| Compound | Symmetry | System | Method | Remark | Result | experimental value |
|---|---|---|---|---|---|---|
| KPtF6 | R-3 | - | optB88-vdW | - | density of states within about 0.2 eV of the Fermi energy 1.252 states/eV per atom | - |
| Ga2InAsSb2 | Imm2, No. 44 | under uniaxial strain of +4.5% in the [001] direction, other dimensions fixed | PBEsol | - | lowest Γ-point phonon frequency excluding acoustic modes (imaginary reported as negative) 45.14 1/cm | - |
| VZr2Se3S3 | P1, No. 1 | - | LDA | - | theoretical bandgap energy 0.00 eV | - |
| Mg2Zn2Se3S | Pc, No. 7 | - | PBEsol | - | static dielectric constant κ 8.4 | - |
| TiMo3S6Te2 | P3m1, No. 156 | - | r2SCAN+D3(BJ) | - | density of states within about 0.4 eV of the Fermi energy 0.176 states/eV per atom | - |
| Ca4SSe3 | Cmmm | - | PBEsol | without LO-TO splitting | ω_max(Γ) 266 1/cm | - |
| In2AlGaTe3Se | Cm, No. 8 | - | r2SCANh | - | theoretical bandgap energy 0.98 eV | - |
| PtAl | P2/m | - | SG4 | - | density of states within about 0.4 eV of the Fermi energy 0.349 states/eV per atom | - |
| thallium(I) iodate (TlIO3) | R3m, No. 160 | - | LDA | - | cell volume per atom 16.5 Å³/atom | - |
| YAuTe2 (yttrium gold telluride) | R-3m, No. 166 | - | WC | - | theoretical bandgap energy 0.62 eV | - |
| magnesite (magnesium carbonate) | - | -3% axial strain in the [1-100] direction | PET-OMat-S+D3(BJ) (machine-learned potential) | - | cell volume per atom 9.3 Å³/atom | unstrained MgCO3 (R-3c): volume 9.29 Å³/atom (diffraction) |
| RbLiCu2Br4 (rubidium lithium copper bromide) | I222, No. 23 | - | HSEsol | without LO-TO splitting | ω_max(Γ) 312 1/cm | - |
| Li2Ba2SbBi | P-6m2 | - | optB88-vdW | - | lowest Γ-point phonon frequency excluding acoustic modes (imaginary reported as negative) 62.32 1/cm | - |
| CdCN2 | R-3m | - | PBEsol | - | κL perpendicular to c at 300 K 5.512 W/(m K) | - |
| ordered Al0.5In0.5F2 | C2/c, No. 15 | - | PBEsol | - | cell volume per atom 13.4 Å³/atom | - |
| Cu2ZrSe3 (copper zirconium selenide) | C2/m, No. 12 | - | r2SCAN | - | ⟨d⟩ from the Zr site to its 9 NNs 2.800 angstrom | - |